Simulation summary

* La₂FeAlO₆ [R-3], (0001)-plane biaxial strain: -3%: GGA-PBEsol (remark: doubtful) density of states N(E) averaged over approximately E_F ± 0.2 eV 0.444 states/eV per atom, spin polarisation of the electronic states near the Fermi level -100 %, maximum local spin moment 0.869 Bohr magnetons, strain energy per atom 23.09 meV per atom
* InScN₂ [P-4m2]: LAK theoretical bandgap 1.79 eV
* Lu₂NbVO₈ [I-4]: GGA-PBEsol V/N 11.5 Å^3/atom
* LiAg₂Ge [Fm-3m]: SevenNet-l3i5 (machine-learned potential) V/N 16.7 Å^3/atom; vs expt.: volume 15.82 Å³/atom (diffraction)
* YAuO₂ [P6₃/mmc], +3% biaxial strain parallel to (0001), zero out-of-plane strain: GGA-PBE (remark: doubtful) n_e − n_o -0.035
* LiMnMo2O8 [C2/c]: PBE+U lattice parameter a 9.406 Å, cell parameter along the b axis 11.76 Å, lattice parameter c 4.906 Å, lattice parameter β (conventional cell) 92.40 °
* InN [F-43m], +2% uniaxial strain along [111]: GFN1-xTB (tight binding) (remark: without LO-TO splitting) highest optical phonon frequency at Γ 422 cm⁻¹; vs expt.: InN (F-43m): highest zone-centre phonon 457 cm⁻¹ (film, Raman scattering)
* TiNbC₂ [P4/mmm]: GGA-PBE lattice parameter a 3.124 Å, lattice parameter c 4.409 Å, D_calc 6.359 g cm⁻³, average nearest-neighbor distance 2.205 Å, shortest Nb–neighbor distance in the first coordination shell 2.205 Å, distance from Nb to its farthest first-shell neighbor 2.209 Å
* Ce₂SnSiO₈ [I-4m2], (110)-plane biaxial strain: +1%: GGA-PBE minimum optical phonon frequency ω_min at the Γ point (imaginary modes negative) 80.12 cm⁻¹
* Sn₄S₅Se₂Te [Cm], (001)-plane biaxial strain: +2.25%: rSCAN theoretical bandgap 0.47 eV
* SnSi₇ [P-4m2]: GGA-PBE K_0 79 GPa
* Ta2MoCN2 [P-6m2]: r²SCAN density of states N(E) averaged over approximately E_F ± 0.2 eV 0.306 states/eV per atom
* Cd2Zn2S3Se [P3m1]: Stillinger-Weber (force field) Voigt–Reuss–Hill shear modulus 36.64 GPa, E_VRH 94.34 GPa, c11 125.5 GPa, c12 50.13 GPa, c13 45.75 GPa, c33 131.7 GPa
* SbPO₅ [C2/c], [010], [100] shear strain component = +3.6%: LDA strain energy per atom 2.350 meV per atom, τ 1.745 GPa
* GeSi2O6 [C2], +2% biaxial strain in the (001) plane: rigid-ion Morse (force field) V/N 14.3 Å^3/atom
* Hf₅NbN₆ [P-3m1], (0001)-plane biaxial strain: -0.5%: r²SCAN out-of-plane strain normal to (0001) 0.435 %
* Ge2Si [P3m1], +1.5% biaxial strain in the (0001) plane: GFN1-xTB (tight binding) strain energy per atom 4.773 meV per atom, average in-plane normal stress (+ tensile, − compressive) 2.110 GPa
* SnGeSeTe, 2D sheet, uniaxial ε = +1% along the shortest lattice translation: rev-vdW-DF2 (remark: doubtful) IP 4.92 eV
* TlAl₂CAs [P4mm]: GGA-PBE (remark: doubtful) density of states N(E) averaged over approximately E_F ± 0.2 eV 0.088 states/eV per atom
* WReO₆, 2D sheet, in the unit cell of WMoO₆: GGA-PBEsol (remark: doubtful) electron work function 6.94 eV
* InGaScAlO6 [Cm]: r²SCAN theoretical bandgap 3.01 eV
* YScSi2O7 [C2/c], C2 order with 33% unlike pairs: AM05 (remark: doubtful: it includes the strain energy of another functional's geometry) E_rel (reference: C2 ordering, 100% unlike pairs) 18.53 meV per atom
* Y₂Ga₃AlN₆ [Cm]: WC (remark: doubtful: it includes the strain energy of another functional's geometry) formation energy per atom -1.14 eV atom⁻¹
* In2GeSiO7 [Pm]: r²SCAN (remark: doubtful: it includes the strain energy of another functional's geometry) formation energy per atom -2.11 eV atom⁻¹